Computed values

* Tl2Pb2CuO6 (I4/mmm, tetragonal), external pressure of 2.5 GPa: DFT (LDA) calculated band gap 0.00 eV
* ordered W0.25Mo0.75S2 (Cm, monoclinic), under uniaxial strain of +1% in the [010] direction: r2SCAN+rVV10 (remark: doubtful: the k-points may have missed a band edge, or a crossing of bands) calculated band gap 0.88 eV
* MgCd2ZnTe4 (Pm), at 3 GPa: PBE0@PBE calculated band gap 2.68 eV
* orthorhombic platinum monosilicide (Pnma, orthorhombic), under biaxial strain of +3% in the (100) plane, other dimensions fixed: DFT (PBE) calculated band gap 0.00 eV; vs experiment: unstrained PtSi (B31, Pnma): band gap 0 eV (a metal, no gap)
* NaCl-type strontium monotelluride: GW (G0W0 from PBE) calculated band gap 2.79 eV; vs experiment: smallest direct gap 3.6 eV (optical spectroscopy)
* Sn2FeTaO6 (P4/mmm, tetragonal): DFT (PBEsol) calculated band gap 0.00 eV
* NaLaSn2O6 (I-42m, tetragonal): HSE06@PBE calculated band gap 3.66 eV
* ordered Sn0.375Si0.125Ge0.5 (P-43m, cubic): DFT (PBEsol) calculated band gap 0.00 eV
* Cu3V2Sb4 (P6_3/mmc, hexagonal), under uniaxial strain of -2.25% in the [1-100] direction: DFT (r2SCAN) calculated band gap 0.00 eV
* LiInSe2 (Pna21), -3% biaxial strain in the (010) plane: DFT (PBEsol) calculated band gap 1.64 eV; vs experiment: unstrained LiInSe2 (Pna21): band gap 2.8 eV (295 K, optical absorption)
* Cs2InAuBr6 (Fm-3m): hybrid DFT (HSE06) calculated band gap 0.00 eV
* barium carbonate (P6_3/mmc, hexagonal): PBE+D3 calculated band gap 4.00 eV
* Y2Ni8GaAl (Cmmm, orthorhombic), biaxial ε∥ = +1%, (010) plane: DFT (PBE) calculated band gap 0.00 eV
* trilithium vanadate (Pmn2_1, orthorhombic), biaxial ε∥ = +1.5%, (001) plane: GLLB-SC calculated band gap 5.98 eV; vs experiment: unstrained Li3VO4 (Pmn21): optical gap 3.87 eV (single crystal, UV-visible transmission edge)
* InGaPAs (I2_12_12_1, orthorhombic), under uniaxial strain of -1.5% in the [010] direction: HSE06@PBE calculated band gap 1.09 eV
* GeSb2SeTe3, sheet, +4% biaxial strain in its plane: DFT (LDA) calculated band gap 0.24 eV
* ZnSnS3 (P3m1, trigonal), P3m1 symmetry prior to optimization: LAK calculated band gap 0.57 eV
* ordered Ta0.5Nb0.5Co2 (R-3m, rhombohedral), biaxial ε∥ = +4.5%, (0001) plane: AM05 calculated band gap 0.00 eV
* BaSrZrTiO6 (Pmm2, orthorhombic), [001] axis strained by -2.4%, remaining dimensions unchanged: DFT (PBEsol) calculated band gap 2.29 eV
* Li2AsPS6 (Cm): DFT (PBE) calculated band gap 1.35 eV
* Hf2Nb2CN3 (Pm, monoclinic), under biaxial strain of +1.5% in the (001) plane, other dimensions fixed: DFT (LDA) calculated band gap 0.00 eV
* MoSiC2 (P3m1, trigonal), biaxial ε∥ = +0.8%, (0001) plane: DFT (PBEsol) calculated band gap 0.00 eV
* ordered Sc0.5In0.5N (P3m1, trigonal): WC calculated band gap 1.42 eV
* LaYAl2O6 (P4/mmm, tetragonal): DFT (PBE) calculated band gap 3.18 eV
* Sc3NiSi3 (C2/m, monoclinic), biaxial ε∥ = -4.5%, (001) plane: DFT (PBEsol) calculated band gap 0.00 eV
* InGaPSb (P3m1), -1.2% biaxial strain in the (0001) plane: DFT (PBE) calculated band gap 0.00 eV
* HfSn3O8 (Pmmm, orthorhombic), sheared by +1.5% between the [100] and [001] axes: rev-vdW-DF2 calculated band gap 1.35 eV
* zinc telluride (P6_422, hexagonal), under biaxial strain of +2.25% in the (0001) plane, other dimensions fixed: WC (remark: doubtful: the gap is so narrow that the bands may be crossed or inverted) calculated band gap 0.07 eV; vs experiment: unstrained ZnTe (F-43m): band gap 2.26 eV (bulk)
* BeZnO2 (P3m1, trigonal), under uniaxial strain of -1.5% in the [1-100] direction: GW (G0W0 from PBE) calculated band gap 3.99 eV
* SrO (P4/nmm): rev-vdW-DF2 calculated band gap 3.20 eV; vs experiment: SrO (Fm-3m): band gap 5.8 eV
* ordered Sn0.125Si0.875 (Pmm2, orthorhombic), with the lattice vectors of GeSi7: DFT (r2SCAN) calculated band gap 0.33 eV
* Ga3Al2BN6 (Cm, monoclinic): HSE06@PBE calculated band gap 4.38 eV